Relaxed structures from a DFT study of Li on Al's site in LaAlO3 (R-3c)

They can include metastable forms and reference structures, such as a clean host or a free molecule. Learned potentials proposed many of the starting structures, and made any amorphous part.

A periodic cell (Al15La16LiO48, charge -2), relaxed in r2SCAN with forces of up to 0.29 eV/Å left:
80
Lattice="-5.3688 3.0997 8.7405 -5.3688 -3.0997 -8.7405 0 -6.1993 8.7405" pbc="T T T"
La -5.364 -3.105 -5.583
Al -5.367 -6.198 -4.37
O -5.222 -4.611 -3.321
O -4.106 -2.154 -3.258
O -6.806 -2.435 -3.241
Al -5.369 -3.093 -2.181
La -5.378 -6.299 -1.055
O -6.61 -4.069 -1.103
O -3.928 -3.734 -1.113
O -5.562 -1.573 -1.05
La -8.13 -1.488 -1.053
La -2.592 -1.505 -1.056
Li -5.363 -9.291 0.001
Al -8.053 -4.645 0.002
Al -2.683 -4.645 0.001
O -5.185 -7.632 1.112
O -6.814 -5.547 1.116
O -4.111 -5.217 1.127
O -7.853 -3.088 1.075
La -5.363 -3.094 1.065
O -2.503 -3.082 1.052
O -4.14 -0.91 1.13
O -6.785 -0.591 1.109
O -9.413 -0.945 1.166
O -1.503 -0.634 1.17
Al -5.373 -6.171 2.208
Al -8.028 -1.554 2.204
Al -2.701 -1.566 2.203
O -6.63 -7.161 3.266
O -3.939 -6.82 3.289
La -8.087 -4.67 3.27
O -5.575 -4.67 3.323
La -2.645 -4.663 3.267
O -9.284 -2.502 3.298
O -3.93 -2.53 3.259
O -6.601 -2.173 3.262
O -1.246 -2.217 3.256
O -8.223 -0.014 3.319
La -5.372 0.041 3.268
O -2.87 -0.048 3.356
Al -8.052 -7.745 4.372
Al -2.683 -7.746 4.371
Al -5.366 -3.095 4.372
O -2.514 -6.181 5.426
O -7.865 -6.145 5.389
O -1.453 -3.687 5.447
O -5.162 -1.521 5.42
La -5.371 -6.235 5.473
O -9.492 -3.972 5.493
O -4.134 -4.022 5.481
O -6.803 -3.659 5.484
La -8.092 -1.529 5.477
La -2.66 -1.527 5.477
O -6.795 0.625 5.451
O -4.106 0.963 5.475
Al -8.032 -4.625 6.537
Al -2.707 -4.638 6.539
Al -5.364 -0.022 6.537
O -9.229 -5.554 7.577
O -3.948 -5.604 7.634
O -6.595 -5.278 7.615
O -1.322 -5.243 7.579
O -6.623 -0.985 7.614
O -3.92 -0.646 7.625
O -5.549 1.44 7.629
O -8.231 -3.115 7.698
La -5.365 -3.098 7.674
O -2.877 -3.104 7.67
Al -5.368 -6.197 8.741
La -8.135 -4.7 9.805
La -2.605 -4.705 9.796
O -5.172 -4.62 9.791
O -4.127 -2.126 9.843
La -5.355 0.108 9.793
O -6.81 -2.466 9.853
Al -5.366 -3.1 10.923
O -6.629 -4.039 12
O -3.932 -3.766 11.981
O -5.521 -1.584 12.064
La -5.366 -3.086 14.329

A periodic cell (Al15La16LiO48), relaxed in r2SCAN with forces of up to 0.21 eV/Å left:
80
Lattice="-5.3688 3.0997 8.7405 -5.3688 -3.0997 -8.7405 0 -6.1993 8.7405" pbc="T T T"
La -5.293 -3.07 -5.547
O -5.245 -4.646 -3.292
O -6.798 -2.455 -3.317
O -4.099 -2.211 -3.288
Al -5.406 -3.111 -2.214
La -5.369 -6.238 -1.068
O -6.686 -3.976 -1.128
O -3.98 -3.765 -1.104
La -2.861 -1.551 -1.147
La -8.031 -1.487 -1.051
O -5.529 -1.546 -1.114
O -1.379 -0.772 0.885
O -6.78 -5.543 1.04
O -4.084 -5.269 1.117
O -7.878 -3.116 1.112
La -5.382 -3.133 1.076
O -2.522 -3.139 1.085
O -4.086 -0.942 1.073
O -6.736 -0.644 1.112
O -5.196 -7.661 1.152
O -9.36 -0.892 1.22
Al -5.357 -6.18 2.186
Al -8.001 -1.565 2.224
Al -2.716 -1.646 2.169
O -1.223 -2.169 3.216
La -5.348 0.023 3.22
O -2.753 -0.004 3.15
O -6.631 -7.084 3.259
O -3.928 -6.851 3.3
La -8.049 -4.679 3.278
O -5.534 -4.657 3.267
La -2.67 -4.687 3.258
O -9.271 -2.486 3.327
O -3.92 -2.486 3.276
O -6.583 -2.203 3.265
O -8.09 -0.026 3.387
Al -8.032 -7.734 4.348
Al -10.729 -3.09 4.368
Al -5.358 -3.114 4.356
Al -8.016 1.558 4.394
O -7.847 -6.171 5.4
La -5.373 -6.204 5.439
O -4.128 -4.041 5.429
O -1.457 -3.707 5.386
O -5.161 -1.575 5.418
La -2.629 -1.552 5.422
O -2.541 -6.189 5.461
O -9.482 -3.984 5.475
O -6.791 -3.714 5.472
La -8.096 -1.573 5.471
O -4.124 0.945 5.537
O -6.726 0.747 5.62
Al -8.048 -4.66 6.537
Al -2.719 -4.609 6.519
Al -5.369 -0.162 6.469
O -9.264 -5.633 7.525
O -3.979 -5.521 7.644
O -1.337 -5.115 7.599
O -2.936 -2.984 7.56
O -6.641 -0.968 7.589
O -6.629 -5.298 7.654
O -8.224 -3.135 7.678
La -5.395 -3.146 7.673
O -4.051 -0.473 7.723
O -6.077 1.672 8.434
Al -5.364 -6.191 8.744
Li -10.614 -5.998 8.743
Al -8.042 -1.563 8.742
Al -2.702 -1.516 8.723
La -2.609 -4.63 9.741
La -8.124 -4.695 9.81
O -5.182 -4.67 9.846
O -6.762 -2.479 9.832
O -4.073 -2.221 9.836
La -5.303 -0.039 9.925
Al -5.353 -3.131 10.931
O -6.617 -4.02 12.036
O -3.95 -3.773 12.033
O -5.495 -1.575 12.04
La -5.386 -3.038 14.247

A periodic cell (Al15La16LiO48, charge +2, atomic moments summing to 1.8 μB), relaxed in r2SCAN with forces of up to 0.21 eV/Å left:
80
Lattice="-5.3688 3.0997 8.7405 -5.3688 -3.0997 -8.7405 0 -6.1993 8.7405" pbc="T T T"
La -5.361 -3.089 -5.518
Al -2.684 -1.558 -4.359
O -5.216 -4.656 -3.263
O -6.747 -2.426 -3.276
O -4.059 -2.213 -3.258
Al -5.332 -3.103 -2.189
La -5.417 -6.201 -1.073
O -6.632 -3.981 -1.089
O -3.93 -3.753 -1.091
La -7.934 -1.645 -1.06
O -5.452 -1.546 -1.088
La -2.698 -1.465 -1.051
Al -2.678 -4.614 0.016
Li -5.48 -9.215 0.187
O -5.137 -7.622 1.058
O -6.78 -5.527 1.085
O -4.068 -5.225 1.146
O -7.909 -3.117 1.114
La -5.337 -3.09 1.101
O -2.53 -3.068 1.094
O -4.096 -0.854 1.086
O -6.756 -0.668 1.124
O -9.429 -0.978 1.226
O -1.483 -0.638 1.199
Al -5.357 -6.17 2.187
Al -8.018 -1.564 2.241
Al -2.701 -1.568 2.203
O -6.648 -7.111 3.244
La -8.039 -4.678 3.249
La -5.359 0.009 3.245
O -3.964 -6.857 3.307
O -5.525 -4.656 3.292
La -2.68 -4.622 3.261
O -3.951 -2.438 3.263
O -6.606 -2.2 3.278
O -1.249 -2.211 3.298
O -8.151 -0.012 3.334
O -2.81 -0.004 3.295
O -9.254 -2.51 3.396
Al -8.033 -7.723 4.377
Al -10.722 -3.108 4.409
Al -5.353 -3.086 4.361
O -7.888 -6.151 5.438
La -5.349 -6.223 5.435
O -4.089 -3.973 5.425
La -2.65 -1.547 5.447
O -4.059 0.865 5.425
O -2.585 -6.188 5.461
O -1.414 -3.752 5.461
O -6.743 -3.683 5.48
La -8.055 -1.48 5.473
O -5.212 -1.545 5.453
O -6.733 0.711 5.479
O -9.509 -4.079 5.61
Al -7.941 -4.57 6.445
Al -2.744 -4.603 6.534
Al -5.312 -0.035 6.487
O -9.822 -6.453 7.437
O -4.104 -5.478 7.592
O -1.446 -5.279 7.643
O -2.862 -3.056 7.624
O -3.956 -0.648 7.648
O -5.366 1.686 7.591
O -6.859 -5.365 7.708
O -8.243 -3.159 7.687
La -5.351 -3.055 7.675
O -6.607 -0.782 7.66
Al -5.41 -6.187 8.743
Al -2.692 -1.551 8.738
La -2.677 -4.665 9.824
O -5.257 -4.627 9.802
O -6.766 -2.421 9.804
O -4.094 -2.193 9.829
La -8.044 -4.645 9.89
La -5.348 0.053 9.876
Al -5.365 -3.083 10.892
O -6.673 -3.98 11.976
O -3.971 -3.767 12.001
O -5.489 -1.544 12.017
La -5.433 -3.102 14.067

A periodic cell (Al15La16LiO48, charge -1, atomic moments summing to 0.9 μB), relaxed in r2SCAN with forces of up to 0.11 eV/Å left:
80
Lattice="-5.3688 3.0997 8.7405 -5.3688 -3.0997 -8.7405 0 -6.1993 8.7405" pbc="T T T"
La -5.363 -3.106 -5.575
Al -5.367 -6.196 -4.369
O -5.229 -4.61 -3.323
O -4.107 -2.159 -3.261
O -6.806 -2.423 -3.241
Al -5.372 -3.094 -2.183
La -5.377 -6.271 -1.056
O -6.616 -4.056 -1.103
O -3.932 -3.734 -1.112
O -5.558 -1.569 -1.053
La -8.121 -1.503 -1.052
La -2.605 -1.515 -1.063
Li -5.366 -9.295 0.002
Al -8.052 -4.646 0.002
Al -2.683 -4.647 0.001
O -2.51 -3.08 1.048
O -5.209 -7.645 1.115
O -6.806 -5.537 1.116
O -4.102 -5.218 1.13
O -7.869 -3.087 1.072
La -5.37 -3.094 1.071
O -4.141 -0.906 1.133
O -6.792 -0.595 1.104
O -9.415 -0.937 1.164
O -1.498 -0.639 1.166
Al -5.366 -6.16 2.205
Al -8.026 -1.559 2.207
Al -2.707 -1.578 2.202
O -6.627 -7.141 3.27
O -3.938 -6.826 3.285
La -8.079 -4.665 3.265
O -5.564 -4.667 3.323
La -2.642 -4.662 3.269
O -9.293 -2.492 3.293
O -3.933 -2.522 3.264
O -6.604 -2.179 3.26
O -1.249 -2.225 3.251
O -8.214 -0.011 3.313
La -5.369 0.03 3.273
O -2.851 -0.041 3.343
Al -8.052 -7.746 4.372
Al -2.683 -7.746 4.372
Al -5.367 -3.096 4.372
O -7.882 -6.152 5.401
O -2.518 -6.182 5.43
O -5.171 -1.526 5.42
La -5.365 -6.222 5.468
O -9.486 -3.968 5.493
O -4.131 -4.013 5.483
O -6.801 -3.672 5.481
O -1.442 -3.702 5.451
La -8.094 -1.532 5.474
La -2.655 -1.53 5.479
O -6.797 0.632 5.458
O -4.108 0.947 5.474
Al -8.028 -4.616 6.542
Al -2.709 -4.635 6.536
Al -5.369 -0.033 6.538
O -9.238 -5.554 7.577
O -3.943 -5.597 7.64
O -6.594 -5.287 7.612
O -1.319 -5.257 7.578
O -6.633 -0.975 7.613
O -3.929 -0.657 7.628
O -5.529 1.452 7.627
O -8.225 -3.115 7.696
La -5.365 -3.099 7.673
O -2.865 -3.107 7.672
Al -5.367 -6.197 8.741
La -8.135 -4.677 9.805
La -2.615 -4.691 9.794
O -5.179 -4.625 9.797
O -4.119 -2.136 9.847
La -5.358 0.08 9.798
O -6.803 -2.461 9.856
Al -5.363 -3.099 10.926
O -6.629 -4.036 12.002
O -3.929 -3.77 11.984
O -5.507 -1.583 12.067
La -5.369 -3.089 14.316

A periodic cell (Al15La16LiO48, charge +1, atomic moments summing to 0.9 μB), relaxed in r2SCAN with forces of up to 0.19 eV/Å left:
80
Lattice="-5.3688 3.0997 8.7405 -5.3688 -3.0997 -8.7405 0 -6.1993 8.7405" pbc="T T T"
La -5.29 -3.088 -5.53
O -5.249 -4.657 -3.285
O -6.794 -2.464 -3.327
O -4.101 -2.223 -3.296
Al -5.406 -3.117 -2.216
La -5.387 -6.205 -1.089
O -6.694 -3.964 -1.125
O -3.991 -3.773 -1.102
La -2.866 -1.566 -1.142
O -5.532 -1.54 -1.127
La -8.017 -1.526 -1.047
Li -5.271 -9.111 0.001
O -1.383 -0.786 0.883
O -6.776 -5.544 1.041
O -4.083 -5.303 1.101
O -2.542 -3.152 1.093
O -7.884 -3.122 1.117
La -5.373 -3.133 1.075
O -4.091 -0.941 1.072
O -6.742 -0.653 1.104
O -5.247 -7.688 1.191
O -9.354 -0.883 1.209
Al -5.354 -6.162 2.188
Al -7.998 -1.573 2.221
Al -2.717 -1.644 2.167
O -2.738 0.006 3.137
O -1.231 -2.176 3.221
La -5.347 0.011 3.221
O -6.636 -7.047 3.292
O -3.931 -6.857 3.294
La -8.055 -4.671 3.267
La -2.675 -4.682 3.26
O -5.52 -4.645 3.255
O -9.286 -2.467 3.318
O -3.926 -2.467 3.283
O -6.594 -2.207 3.269
O -8.093 -0.025 3.376
Al -2.683 1.539 4.349
Al -10.733 -3.094 4.365
Al -5.36 -3.117 4.356
Al -8.018 1.555 4.394
O -7.877 -6.198 5.437
La -5.349 -6.203 5.449
O -4.122 -4.038 5.43
O -1.451 -3.721 5.386
O -5.178 -1.586 5.424
La -2.64 -1.566 5.422
O -2.553 -6.195 5.463
O -9.473 -3.989 5.467
O -6.789 -3.738 5.461
La -8.092 -1.574 5.474
O -4.122 0.925 5.529
O -6.727 0.746 5.615
Al -8.035 -4.637 6.541
Al -2.714 -4.613 6.518
Al -5.372 -0.166 6.468
O -9.261 -5.646 7.52
O -1.321 -5.121 7.593
O -2.921 -2.991 7.564
O -6.651 -0.963 7.59
O -3.973 -5.515 7.651
O -6.63 -5.297 7.653
O -8.227 -3.14 7.676
La -5.388 -3.139 7.667
O -4.056 -0.486 7.725
O -6.081 1.66 8.438
Al -5.362 -6.19 8.742
Al -8.047 -1.569 8.737
Al -2.704 -1.52 8.726
La -2.621 -4.635 9.733
La -8.098 -4.687 9.838
O -6.762 -2.48 9.83
O -4.071 -2.234 9.836
O -5.197 -4.676 9.85
La -5.322 -0.056 9.915
Al -5.352 -3.136 10.932
O -6.623 -4.02 12.034
O -3.95 -3.776 12.036
O -5.492 -1.577 12.037
La -5.4 -3.046 14.219

A periodic cell (Al15La16LiO48, charge +2, atomic moments summing to 1.8 μB), relaxed in r2SCAN with forces of up to 0.19 eV/Å left:
80
Lattice="-5.3688 3.0997 8.7405 -5.3688 -3.0997 -8.7405 0 -6.1993 8.7405" pbc="T T T"
La -5.372 -3.05 -5.357
O -6.765 -2.452 -3.267
O -4.056 -2.288 -3.317
O -5.256 -4.699 -3.182
Al -5.335 -3.098 -2.156
O -5.442 -1.494 -1.152
La -5.362 -6.222 -1.09
La -8.026 -1.568 -1.139
La -2.601 -1.548 -1.145
O -6.622 -3.89 -1.014
O -3.934 -3.71 -1.049
Al -8.036 -4.62 0.003
O -4.061 -5.37 1.046
O -3.938 -0.926 1.022
O -6.836 -0.73 1.013
O -6.772 -5.456 1.112
La -5.3 -3.113 1.067
O -8.078 -3.022 1.127
O -1.222 -0.832 1.058
O -5.337 -7.688 1.24
O -2.56 -3.194 1.2
O -10.496 -0.984 1.277
Al -5.335 -6.121 2.21
Al -2.651 -1.625 2.249
Al -7.911 -1.611 2.306
O -8.255 0.045 3.057
O -5.43 -4.566 3.203
O -2.701 0.057 3.158
O -6.629 -6.975 3.349
O -3.94 -6.801 3.335
La -8.045 -4.669 3.295
La -2.65 -4.666 3.304
O -6.557 -2.158 3.316
O -1.247 -2.193 3.329
La -5.287 0.023 3.268
O -9.256 -2.382 3.357
O -3.926 -2.355 3.35
Al -8.032 1.521 4.337
Al -10.709 -3.102 4.368
Al -5.329 -3.109 4.38
Al -2.67 1.537 4.355
O -6.778 0.511 5.317
O -4.06 -4.049 5.431
O -6.768 -3.838 5.395
O -1.394 -3.836 5.384
O -4.058 0.753 5.357
O -7.933 -6.259 5.519
O -2.531 -6.289 5.533
La -5.319 -6.194 5.489
O -9.457 -4.038 5.465
La -8.055 -1.59 5.502
La -2.649 -1.577 5.482
O -5.224 -1.655 5.565
Al -2.67 -4.64 6.527
Al -5.362 -0.057 6.509
Al -8.005 -4.641 6.556
O -5.461 1.552 7.393
O -6.566 -5.262 7.645
O -1.316 -5.207 7.618
La -5.324 -3.125 7.63
O -8.136 -3.046 7.571
O -2.751 -3.023 7.571
O -9.167 -5.494 7.736
O -3.931 -5.461 7.681
O -6.647 -0.837 7.677
O -3.947 -0.648 7.657
Al -5.324 -6.202 8.726
Al -8.04 -1.562 8.734
La -8.06 -4.625 9.809
La -2.598 -4.627 9.777
O -6.732 -2.507 9.789
O -4.045 -2.331 9.78
La -5.39 -0.193 9.81
O -5.218 -4.75 9.917
Al -5.33 -3.15 10.929
O -5.433 -1.526 11.939
O -6.629 -3.953 12.044
O -3.933 -3.747 12.044
La -5.342 -3.111 14.225
Li -5.361 -3.013 17.271

A periodic cell (Al39La40LiO120, charge -2), relaxed in r2SCAN:
200
Lattice="-2.6844 -4.6495 13.1107 8.0532 7.7492 8.7405 -13.4219 1.5498 4.3702" pbc="T T T"
Li 0.001 0 0.001
La 0.001 -0.003 3.156
La -5.365 0.007 3.271
O -2.877 -0.015 3.319
O -1.267 2.181 3.29
O 1.43 2.488 3.309
Al -8.05 1.55 4.371
Al -2.685 1.55 4.372
La -2.669 -1.544 5.461
O -6.785 0.632 5.465
O -1.43 0.643 5.476
O -9.454 0.927 5.477
O -4.113 0.941 5.479
O 1.265 0.925 5.477
O -7.864 3.102 5.461
La -5.366 3.103 5.465
O -2.517 3.11 5.459
La 0.003 3.085 5.458
O 2.86 3.097 5.476
Al 0 -0.001 6.543
Al -10.714 -0.013 6.574
Al -5.366 0.001 6.557
Al -2.685 4.649 6.556
Al 2.695 4.654 6.561
O -6.619 -0.93 7.646
O -1.259 -0.917 7.641
O -3.935 -0.623 7.634
La -8.06 1.564 7.645
La -2.682 1.551 7.649
O -3.944 3.723 7.644
O 1.427 3.724 7.649
O -6.628 4.023 7.649
O -1.259 4.013 7.647
O -9.297 -0.629 7.652
O -10.891 1.547 7.674
O -5.544 1.547 7.66
O -0.165 1.546 7.656
O -9.308 3.73 7.657
O 4.113 4.027 7.654
La 5.459 6.245 7.687
Al -8.053 -1.551 8.741
Al -2.687 -1.547 8.738
Al -10.737 3.099 8.745
Al -5.371 3.101 8.742
Al -0.001 3.099 8.742
O -1.423 -2.45 9.82
O -4.132 -2.157 9.804
O -13.258 -0.004 9.836
La -10.754 0.004 9.834
O -7.878 0.003 9.832
La -5.362 0.006 9.842
O -2.517 0.012 9.816
La -0.016 -0.003 9.839
O -9.477 2.181 9.844
O -4.111 2.186 9.84
O 1.255 2.181 9.838
O -6.797 2.483 9.843
O -1.427 2.475 9.838
O -5.19 4.65 9.819
La -8.061 4.657 9.841
La -2.678 4.657 9.845
O 0.168 4.654 9.826
La 2.687 4.651 9.823
O -1.426 6.827 9.831
O 3.907 6.818 9.848
O 1.245 7.128 9.834
O 6.552 7.08 9.896
Al -8.054 1.549 10.928
Al -2.685 1.535 10.931
Al 2.684 1.549 10.926
Al -5.369 6.174 10.908
Al -0.012 6.206 10.931
Al 5.347 6.185 10.943
O -4.021 -3.692 11.958
O -10.916 -1.559 12.03
La -8.056 -1.558 12.03
O -5.569 -1.531 12.011
O -0.161 -1.535 12.018
O -9.313 0.617 12.017
O -3.94 0.614 12.016
O 1.434 0.627 12.016
O -11.997 0.916 12.017
O -6.629 0.933 12.021
O -1.246 0.928 12.013
La -10.745 3.096 12.02
O -8.241 3.088 12.031
La -5.364 3.105 12.031
O -2.85 3.084 12.03
La 0.003 3.098 12.018
O 2.516 3.096 12.024
O -6.636 5.235 11.999
O -1.247 5.255 12.015
O 4.108 5.261 12.018
O -3.927 5.543 12.006
O 1.43 5.571 12.012
O -5.537 7.654 11.971
O -0.177 7.745 12.028
La -2.691 -1.653 12.058
La -2.769 7.803 12.059
Al -10.739 -0.003 13.111
Al -5.373 0.002 13.109
Al 0.002 0 13.112
Al -8.056 4.648 13.111
Al -2.68 4.646 13.113
Al 2.686 4.651 13.111
La -5.284 -3.155 14.163
O -7.876 -3.097 14.195
O -9.484 -0.923 14.21
O -4.126 -0.896 14.216
O -12.162 -0.614 14.205
O -6.806 -0.608 14.207
O -1.418 -0.587 14.224
La -8.056 1.549 14.204
La -2.688 1.543 14.191
O -10.569 1.552 14.199
O -5.203 1.564 14.193
O 0.188 1.56 14.191
La 2.691 1.552 14.203
O -6.807 3.72 14.21
O -1.424 3.715 14.201
O 3.943 3.732 14.206
O -9.487 4.02 14.206
O -4.113 4.033 14.207
O 1.26 4.031 14.206
O -7.892 6.183 14.205
O -2.484 6.179 14.212
La 0.003 6.207 14.193
O 2.862 6.207 14.193
La -5.362 6.301 14.163
O -2.517 -3.006 14.251
O -4.033 8.34 14.264
Al -8.042 -1.558 15.291
Al -13.401 -1.537 15.28
Al -2.685 -1.526 15.314
Al -5.369 3.113 15.291
Al 0.001 3.099 15.295
O -14.605 -2.432 16.327
O -9.298 -2.481 16.388
O -11.96 -2.171 16.374
O -6.627 -2.179 16.392
La -10.739 -0.004 16.4
O -8.222 -0.006 16.396
La -5.375 -0.01 16.377
O -2.863 -0.001 16.403
La 0.007 -0.009 16.381
O -6.627 2.173 16.385
O -1.256 2.165 16.38
O -9.309 2.467 16.384
O -3.942 2.462 16.383
O 1.423 2.467 16.379
O -5.536 4.636 16.407
La -2.692 4.642 16.381
O -0.176 4.644 16.391
La 2.7 4.644 16.389
La -8.037 4.651 16.385
O 5.205 4.651 16.388
O -3.922 6.805 16.419
O -6.63 7.098 16.402
Al -8.053 1.549 17.48
Al -2.683 1.547 17.481
Al 2.683 1.549 17.478
Al -5.366 6.195 17.484
La -13.513 -1.597 18.535
O 2.838 3.101 18.549
O -12.167 0.62 18.569
O -6.794 0.636 18.576
O -1.426 0.625 18.574
O -9.48 0.924 18.573
O -4.109 0.925 18.579
O 1.254 0.918 18.566
O -7.888 3.102 18.567
La -5.371 3.096 18.574
O -2.51 3.101 18.562
La 0.007 3.084 18.578
O -4.119 5.271 18.589
O 1.244 5.276 18.571
O -6.794 5.564 18.582
O -1.434 5.579 18.577
Al 2.66 4.661 19.648
Al -10.749 -0.006 19.661
Al -8.053 4.649 19.68
Al -2.687 4.647 19.666
O -10.914 1.551 20.746
O -9.319 3.724 20.746
O -3.94 3.707 20.744
O 1.401 3.721 20.746
O -6.624 4.005 20.747
O -5.537 1.538 20.763
La -2.689 1.546 20.758
O -0.191 1.546 20.762
La -8.057 1.563 20.765
O -1.268 4.016 20.758
La -5.385 6.192 20.762
Al -5.368 3.098 21.85
Al -0.004 3.098 21.851
O -9.483 2.16 22.913
O -6.786 2.467 22.933
O -5.176 4.663 22.904
La -2.689 4.64 22.951
La -8.055 4.651 23.067

A periodic cell (Al39La40LiO120), relaxed in r2SCAN:
200
Lattice="-2.6844 -4.6495 13.1107 8.0532 7.7492 8.7405 -13.4219 1.5498 4.3702" pbc="T T T"
O -2.716 0.016 3.096
La 0.054 0.022 3.196
La -5.355 0.008 3.251
O -1.247 2.235 3.302
O 1.439 2.493 3.309
Al -2.657 1.553 4.325
Al -8.031 1.559 4.375
O -6.762 0.641 5.446
O -1.425 0.632 5.434
O -4.083 0.859 5.376
La -2.671 -1.543 5.462
O -9.422 0.915 5.489
O 1.261 0.913 5.459
O -7.865 3.109 5.458
La -5.353 3.089 5.452
O -2.538 3.1 5.463
La -0.013 3.09 5.452
O 2.843 3.1 5.476
Al -5.36 -0.005 6.533
Al -0.004 0.002 6.538
Al 2.645 4.638 6.546
Al -10.704 -0.008 6.585
Al -2.699 4.651 6.567
O -6.628 -0.9 7.647
O -1.272 -0.9 7.63
O -3.932 -0.616 7.611
La -8.052 1.561 7.639
O -5.508 1.553 7.613
La -2.684 1.551 7.631
O -0.171 1.557 7.635
O -3.943 3.718 7.631
O -6.623 4.01 7.645
La 5.173 6.211 7.593
O -9.3 -0.632 7.662
O -10.857 1.553 7.692
O -9.302 3.744 7.661
O 1.405 3.741 7.653
O -1.278 4.023 7.659
O 4.073 4.002 7.652
Al -8.057 -1.533 8.742
Al -2.693 -1.524 8.726
Al -5.359 3.093 8.717
Al -0.01 3.098 8.735
Al -10.731 3.109 8.75
O 6.665 6.968 9.64
O -1.424 -2.424 9.815
O -4.144 -2.15 9.772
O -13.267 -0.002 9.836
La -10.744 0.013 9.84
O -7.896 0.015 9.841
La -5.371 0.015 9.824
O -2.534 0.015 9.822
La -0.022 0.005 9.836
O -4.11 2.188 9.82
O 1.255 2.196 9.833
O -6.782 2.475 9.829
O -1.427 2.467 9.83
La -8.083 4.633 9.837
O -5.169 4.65 9.78
La -2.64 4.639 9.823
La 2.653 4.622 9.835
O 0.136 4.656 9.834
O -1.444 6.846 9.843
O 3.928 6.804 9.816
O 1.248 7.113 9.831
O -9.466 2.217 9.856
Al -5.405 -3.056 10.897
Al 2.676 1.545 10.926
Al -8.057 1.561 10.93
Al -2.697 1.554 10.919
Al -5.376 6.059 10.854
Al 5.324 6.114 10.921
Al -0.016 6.212 10.932
O -4.018 -3.611 11.953
O -10.917 -1.551 12.035
La -2.697 -1.586 12.042
La -13.434 -1.545 12.025
La -8.073 -1.541 12.019
O -5.583 -1.49 11.984
O -0.173 -1.55 12.042
O -9.327 0.644 12.02
O 1.413 0.637 12.015
O -3.959 0.665 12.019
O -12.01 0.918 12.021
O -6.647 0.948 12.034
O -1.271 0.943 12.022
La -10.742 3.095 12.029
O -8.218 3.109 12.025
La -5.382 3.074 12.039
O -2.877 3.149 11.989
La -0.007 3.105 12.027
O 2.525 3.105 12.017
O -6.629 5.262 11.981
O -1.285 5.295 12.015
O 4.1 5.306 12.047
O 1.416 5.564 12.013
O -0.156 7.754 12.023
O -4.025 5.676 12.081
La -2.677 7.816 12.082
O -6.102 7.859 12.825
Li -2.566 -4.453 13.119
Al -10.747 0.008 13.119
Al -5.383 0.019 13.105
Al -0.006 0.008 13.118
Al -8.051 4.653 13.116
Al -2.685 4.663 13.121
Al 2.677 4.653 13.118
La -5.306 -3.079 14.112
La -10.743 -3.091 14.206
O -7.887 -3.106 14.205
O -9.477 -0.909 14.207
O -4.124 -0.888 14.195
O -12.161 -0.603 14.223
O -6.798 -0.632 14.2
O -1.418 -0.578 14.23
O -10.581 1.555 14.205
La -8.066 1.551 14.208
O -5.223 1.555 14.21
La -2.694 1.558 14.201
O 0.173 1.564 14.193
La 2.676 1.554 14.206
O -6.785 3.736 14.207
O -1.418 3.719 14.183
O 3.94 3.729 14.207
O -9.483 3.996 14.205
O -4.093 3.992 14.213
O 1.257 4.016 14.2
O -7.93 6.152 14.234
O -2.494 6.168 14.24
La 0.009 6.213 14.202
O 2.835 6.186 14.21
O -2.518 -2.999 14.271
La -5.317 6.166 14.302
O -4.003 8.371 14.286
Al -8.044 -1.555 15.29
Al -13.412 -1.542 15.28
Al -2.679 -1.511 15.315
Al -5.374 3.089 15.31
Al -0.003 3.1 15.288
O -14.63 -2.492 16.277
O -9.299 -2.47 16.384
O -11.977 -2.182 16.389
O -6.617 -2.19 16.372
La -10.743 0.001 16.402
O -8.211 -0.007 16.401
La -5.377 -0.007 16.385
O -2.862 0.022 16.395
La 0.007 0.004 16.382
O -6.647 2.188 16.391
O -1.269 2.191 16.384
O 1.414 2.45 16.376
O -9.326 2.459 16.399
O -3.961 2.459 16.403
La -8.062 4.627 16.396
O -5.533 4.636 16.414
La -2.674 4.64 16.404
O -0.163 4.653 16.384
La 2.675 4.661 16.378
O 5.205 4.655 16.391
O -3.921 6.811 16.438
O -6.621 7.114 16.367
Al -8.058 1.547 17.485
Al -2.696 1.552 17.486
Al 2.681 1.57 17.489
Al -5.367 6.202 17.504
La -13.487 -1.582 18.557
O -6.798 0.65 18.59
O -1.44 0.629 18.569
O -12.154 0.655 18.595
O -9.473 0.929 18.591
O -4.122 0.933 18.607
O 1.246 0.909 18.566
O -7.898 3.103 18.582
La -5.375 3.105 18.587
O -2.522 3.105 18.568
La -0.025 3.122 18.551
O 2.789 3.125 18.552
O -4.124 5.279 18.598
O 1.234 5.301 18.561
O -6.801 5.566 18.58
O -1.435 5.567 18.578
Al -10.735 -0.005 19.671
Al -8.063 4.653 19.681
Al -2.703 4.652 19.675
La -8.074 1.565 20.726
O -0.179 1.556 20.745
O -3.964 3.7 20.736
O 1.366 3.775 20.747
O -10.854 1.542 20.814
O -5.592 1.543 20.831
La -2.697 1.561 20.759
O -9.326 3.737 20.771
O -6.654 4.004 20.78
O -1.294 4.015 20.768
Al -5.389 3.124 21.882
Al -0.03 3.115 21.854
O -5.154 4.692 22.883
La -8.095 4.74 22.994
O -9.451 2.274 23.074
O -6.857 2.582 23.113
